Computed values

Q: What does r2SCAN give for ordered Hf0.25Zr0.25Ti0.5S2 (C2/m, #12) (remark: doubtful: it includes the strain energy of another functional's geometry)?
A: The formation energy is -1.64 eV/atom.

Task: estimate the PBEsol result for Nb3Ti3Si4 (Amm2, #38).
Answer: density of states within about 0.4 eV of the Fermi level 0.420 states/eV per atom

Task: estimate the PBEsol result for a neutral N vacancy (site 2 of 3) in Hf6N5 (C2/m) (33-atom cell).
Answer: density of states within about 0.4 eV of the Fermi level 0.366 states/eV per atom

Task: estimate the r2SCAN result for a neutral missing Se atom (VSe) (next to 4 Sc) in Sc4YMgSe8 (R3m, #160) (28-atom cell).
Answer: density of states within about 0.4 eV of the Fermi level 0.596 states/eV per atom

Q: What does HSE06 give for a neutral missing Sn atom (VSn) in Sn2CoZr6 (P-62m, #189) (27-atom cell, from the pure elements) (remark: doubtful: it includes the strain energy of another functional's geometry)?
A: The formation energy is 3.59 eV.

Task: estimate the PBEsol result for Co substituting for Cu (next to 8 In and 2 Ni) in NiAgCu2In8 (C222) (1 in 6).
Answer: density of states within about 0.4 eV of the Fermi level 0.421 states/eV per atom

Task: estimate the HISS result for Mo2WTaSe8 (Cm, #8).
Answer: density of states within about 0.4 eV of the Fermi level 0.211 states/eV per atom

Q: What does BLYP give for a (010)-oriented surface of La2LiO3H (Immm, #71) (7.5 Å film)?
A: The electron affinity is 1.29 eV.

Q: What does HSE06 give for the (100) surface of In3PAs2 (Imm2) (8.5 Å film)?
A: The computed band gap is 1.67 eV.
Experimentally, bulk In3PAs2 (alloy, F-43m) has a band gap of 0.7 eV (0 K, transmission edge and photoluminescence).

Q: What does r2SCAN give for a (100)-oriented surface of Ga2InPtLa (P4/nmm, #129) (8.8 Å film)?
A: The mean distance to the nearest neighbour is 2.695 Å, the distance between the film's outermost nuclei is 7.483 Å and the shortest distance between two atoms is 2.478 Å.

Task: estimate the PBEsol result for BiNbTi2Zr4 (Amm2, #38).
Answer: computed band gap 0.00 eV

Task: estimate the MACE-MPA-0+D3(BJ) (machine-learned potential) result for Zn3Mg2S4O (C2, #5).
Answer: volume 18.4 Å³/atom

Q: What does HSE06 give for the (110) surface of MgYPdAg (F-43m) (7.2 Å film)?
A: The computed band gap is 0.00 eV.

Task: estimate the r2SCAN result for a Cd dopant on a Ca site (CdCa) in CuCaBN (P4/nmm, #129) (1 in 8).
Answer: density of states within about 0.4 eV of the Fermi level 0.254 states/eV per atom

Q: What does LDA give for Sc4Rh2Ga (R-3m)?
A: The density of states within about 0.2 eV of the Fermi level is 0.627 states/eV per atom.

Task: estimate the HSE06 result for a neutral Sn self-interstitial (Sn(i)) in Sn2Pt9Sb (P4/mmm, #123) (24-atom cell).
Answer: density of states within about 0.4 eV of the Fermi level 0.407 states/eV per atom

Task: estimate the HSE06 result for a neutral Ca self-interstitial (Ca(i)) in Sn3IrCa3 (P-1, #2) (28-atom cell).
Answer: density of states within about 0.4 eV of the Fermi level 0.292 states/eV per atom

Task: estimate the r2SCAN result for a neutral As-on-Al antisite (next to 1 N) in Al4NPAs2 (Pmm2) (32-atom cell).
Answer: density of states within about 0.4 eV of the Fermi level 0.021 states/eV per atom

Q: What does SevenNet-0 (machine-learned potential) give for Au3Cu3Ga (P63/m)?
A: The volume is 15.3 Å³/atom.

Task: estimate the AM05 result for a Si dopant on a Ga site (SiGa) in Al2GaB2N5 (Imm2, #44) (1 in 5) (remark: doubtful: the cells may differ in a second way, such as a distortion that only some of them made, so their differences needn't come from the stated change).
Answer: computed widest gap near the Fermi level 2.664 eV

Task: estimate the rev-vdW-DF2 result for substitutional Zn (ZnNb) in body-centered cubic Nb (1 in 32).
Answer: density of states within about 0.4 eV of the Fermi level 1.336 states/eV per atom

Q: What does LDA give for a neutral As-on-In antisite defect (AsIn) (site 2 of 3) in AlGa3In3As7 (P1, #1) (28-atom cell, from the pure elements) (remark: doubtful: it includes the strain energy of another functional's geometry)?
A: The formation energy is 1.67 eV.

Q: What does PBEsol give for Sc2MgGe2 (P4/mbm, #127) (remark: without LO-TO splitting)?
A: The highest zone-center phonon is 296 cm-1.

Task: estimate the PBEsol result for Bi3Mg4Li4As (P-43m, #215).
Answer: hole mass (harmonic mean over directions) 0.124 m_e, shear modulus (Hill average) 25.63 GPa, Young's modulus (Hill average) 62.55 GPa, highest zone-centre vibration of the computed cell 359.8 cm⁻¹, energy of mixing from LiMgAs and LiMgBi in the F-43m structure 19.42 meV/atom and Poisson's ratio (Hill average) 0.220